Formula	Space group	System	Method	Remark	Result	observed
LiI	Fm-3m	-0.75% biaxial strain in the (001) plane	DFT (PBEsol)	-	ρ_calc 4.369 g cm⁻³; average nearest-neighbor distance 2.929 Å; shortest I nearest-neighbour distance 2.929 Å; largest I–ligand distance in the first coordination shell 2.964 Å; strain perpendicular to the (001) plane 0.450 %	unstrained LiI (Fm-3m): density 4.06 g/cm³ (activated scintillator)
chalcopyrite LiInTe2	-	-	DFT (PBEsol)	-	volume per atom 32 Å³ per atom	-
Ta2RuCu	P4mm	-	DFT (PBEsol)	-	incompressibility 236 GPa	-
2H-AgGaO2	-	-	DFT (PBEsol)	-	lattice constant a 2.988 Å; c-axis length 12.34 Å; ρ_calc 7.293 g cm⁻³; average nearest-neighbor distance 2.018 Å	-
zinc-blende CdTe	F-43m, #216	-2% uniaxial strain along [111]	DFT (PBEsol)	doubtful	κl,avg (300 K) 6.055 W m⁻¹ K⁻¹; average lattice thermal conductivity of the isotopically pure crystal at 300 K 6.205 W m⁻¹ K⁻¹	unstrained CdTe (sphalerite, F-43m): thermal conductivity 5.85 W/(m K) (300 K)
VWSi4	P4/mmm	-	DFT (PBEsol)	-	wavenumber of the lowest-lying optical phonon at the Brillouin zone centre (negative if imaginary) 194.2 cm^-1; phonon-limited basal-plane resistivity at 300 K 12.72 μΩ·cm; e-ph resistivity at 300 K (I ∥ c) 26.97 μΩ·cm; λ 0.171; electronic mean free path at T = 300 K 12.78 nm	-
cubic BAs	F-43m, #216	+1.5% biaxial strain in the (001) plane	DFT (PBEsol)	-	longitudinal wave velocity of the polycrystalline aggregate 7.568 km s⁻¹; S-wave velocity of the polycrystalline material 4.925 km s⁻¹; ΘD (elastic) 669.4 K	unstrained BAs (zincblende, F-43m): Debye temperature 800 K
Al4AsP3	P-4m2, #115	-	DFT (PBEsol)	-	incompressibility 83 GPa	-
RhPtCuAl3	P4mm, #99	-	DFT (r2SCAN)	-	computed energy band gap 0.0 eV	-
Ge3Si	P3m1, #156	-4.5% biaxial strain in the (0001) plane	Tersoff (force field)	-	total energy per atom referenced to zero strain 57.49 meV per atom; average in-plane stress (σxx + σyy)/2 (tensile > 0) -9.841 GPa	-
SnSi5	I-4m2	-1.5% biaxial strain in the (001) plane	DFT (r2SCAN)	-	total energy per atom referenced to zero strain 5.044 meV per atom; average in-plane stress (σxx + σyy)/2 (tensile > 0) -2.468 GPa	-
HfSiO4	I41/amd	-	PET-OMAD-S (machine-learned potential)	-	Hill-averaged shear modulus GH 107.6 GPa; modulus of elasticity (Hill average) 278.0 GPa; elastic stiffness coefficient c11 418.2 GPa; elastic stiffness coefficient c12 63.47 GPa; elastic stiffness coefficient c13 147.3 GPa; elastic stiffness coefficient c33 471.8 GPa	Young's modulus 297 GPa (powder, nanoindentation)